First-principles data

Crystal; Space group; Case; Theory; Energy of formation [eV/atom]; observed
Cs2 P2 Pd3; P3̄m1; -; r2SCAN+rVV10; -0.2; -
Cu1 Nb3 Ru2 Sn3; Cc; -; r2SCAN; -0.2; -
Rh3 Si2 Th1; P6/mmm; -; r2SCAN+rVV10; -1.0; -
TlGaF4; C2/c; -; r2SCAN+rVV10; -2.7; -
RbSnTeCl; Pmn21; -; r2SCAN; -1.2; -
C1 Sb2 Zr2; R3̄m; -; r2SCAN; -0.7; -
WOSe3; P2/c; -; r2SCAN+rVV10; -0.7; -
S3 Sc1 Y1; Pnma; -; r2SCAN; -2.3; -
ScWB4; Immm; -; r2SCAN; -0.7; -
Ni1 Ra1 Si1; P4/nmm; -; r2SCAN; -0.4; -
O9 Si4 Tl2; P3̄; -; r2SCAN; -2.6; -
Li2Pt; P6/mmm; -; r2SCAN; -0.6; -
Sn7 Th10; P3̄1m; -; PBE; -0.5; -
Ca1 Ge1 O9 Si3; P6̄c2; -; r2SCAN; -2.8; -
In4 Ni2 Tm3; P6̄; -; r2SCAN; -0.6; -
Al3 Ba3 Si1; Imm2; -; r2SCAN; -0.3; -
Ba5 Si3; I4/mcm; -; PBE; -0.4; Ba5 Si3 (P4/ncc): formation enthalpy -339.2 kJ/mol (powder, Knudsen effusion vapour pressures)
Gd2 La4 O9; C2/m; -; r2SCAN; -3.7; -
Cu1 Fe2 S6; P2₁/c; -; r2SCAN+rVV10; -0.4; -
K1 La1 Na1 Nb1 O5; P4/nmm; -; r2SCAN; -2.9; -
Ge3 Hf2 Te1; Cmcm; -; r2SCAN; -0.6; -
Cs2Pd3Hg4Pb; R-3m; no spin; r2SCAN; -0.3; -
C3 Mg1 N2 Zr4; P3m1; -; r2SCAN; -1.2; -
RbI5; Cc; -; r2SCAN+rVV10; -0.6; -
LuRu3C; Pm-3m; -; r2SCAN; -0.3; -
Ag1 O8 Ta3; C2/c; -; r2SCAN; -2.7; -
Ca1 H1 Pd3; Pm3̄m; -; r2SCAN; -0.5; -
Mn2OF2; P-3m1; -; r2SCAN+rVV10; -2.4; -
Bi1 Ca2 I1; I4₁/amd; -; r2SCAN+rVV10; -1.4; -
Ho2 Ni1 Sb2; P4̄m2; -; r2SCAN; -1.1; -
H1 La2 Pt2; Amm2; -; r2SCAN+rVV10; -1.0; -
Al1 B1 Cd1 Se4; I4̄; -; r2SCAN+rVV10; -0.6; -